YNiAl4Ge2 [R-3m]
functional: r2SCAN
remark: without LO-TO splitting
ω_max(Γ): 344 cm⁻¹

YInWO₆ [P4₂nm]
functional: r2SCAN
remark: without LO-TO splitting
ω_max(Γ): 844 cm⁻¹

Cu₂O₃ [Ia3̄]
functional: r2SCAN
remark: without LO-TO splitting
ω_max(Γ): 625 cm⁻¹

YAgZrS4 [Imma]
functional: r2SCAN
remark: without LO-TO splitting
ω_max(Γ): 342 cm⁻¹

corundum-type Mg₄Ta₂O₉
functional: r2SCAN
remark: without LO-TO splitting
ω_max(Γ): 818 cm⁻¹
observed: highest zone-centre phonon 823 cm⁻¹ (powder, 84 K, Raman scattering)

GdRu₂B₂ [Fddd]
functional: r2SCAN
remark: without LO-TO splitting
ω_max(Γ): 780 cm⁻¹

Ba₅PN₅ [C2/m]
functional: r2SCAN
remark: without LO-TO splitting
ω_max(Γ): 800 cm⁻¹

Y₃ScO₆ [R3̄]
functional: r2SCAN
remark: without LO-TO splitting
ω_max(Γ): 636 cm⁻¹

stannite CuZn₂InSe₄
functional: r2SCAN
remark: without LO-TO splitting
ω_max(Γ): 220 cm⁻¹

BaMnBiF [P4/nmm]
functional: r2SCAN+rVV10
remark: without LO-TO splitting
ω_max(Γ): 238 cm⁻¹

BiO₂ [Pnna]
functional: r2SCAN
remark: has imaginary modes; without LO-TO splitting
ω_max(Γ): 666 cm⁻¹

La₂AgGaS₅ [Cmc2₁]
functional: r2SCAN
remark: without LO-TO splitting
ω_max(Γ): 375 cm⁻¹

Rb₂KNiF₆ [I4/mmm]
functional: r2SCAN+U
remark: has imaginary modes; without LO-TO splitting
ω_max(Γ): 631 cm⁻¹

CuSb₂F₁₂ [P1̄]
functional: r2SCAN+rVV10
remark: without LO-TO splitting
ω_max(Γ): 706 cm⁻¹

ScAlSe₃ [Pnma]
functional: r2SCAN+rVV10
remark: without LO-TO splitting
ω_max(Γ): 412 cm⁻¹

Ba₂Ag₅BiS₆ [C2/m]
functional: r2SCAN
remark: has imaginary modes; without LO-TO splitting
ω_max(Γ): 321 cm⁻¹

AgZrVO₅ [C2/c]
functional: r2SCAN
remark: has imaginary modes; without LO-TO splitting
ω_max(Γ): 915 cm⁻¹

α-NaFeO2-type SrHfN₂
functional: r2SCAN
remark: without LO-TO splitting
ω_max(Γ): 615 cm⁻¹

CdZnSeS [P3m1]
functional: r2SCAN
remark: without LO-TO splitting
ω_max(Γ): 278 cm⁻¹

ordered CdTe₀.₅Se₀.₅ [P3m1]
functional: r2SCAN+rVV10
remark: without LO-TO splitting
ω_max(Γ): 177 cm⁻¹

BaMn₂Bi₂ [I4/mmm]
functional: r2SCAN+rVV10
remark: without LO-TO splitting
ω_max(Γ): 188 cm⁻¹

LaRh₂O₆ [P3̄1m]
functional: r2SCAN
remark: without LO-TO splitting
ω_max(Γ): 666 cm⁻¹

ThV₂O₇·2H₂O [P1̄]
functional: r2SCAN
remark: without LO-TO splitting
ω_max(Γ): 3700 cm⁻¹

TlMnZrF₇ [Cmcm]
functional: r2SCAN+U
remark: without LO-TO splitting
ω_max(Γ): 584 cm⁻¹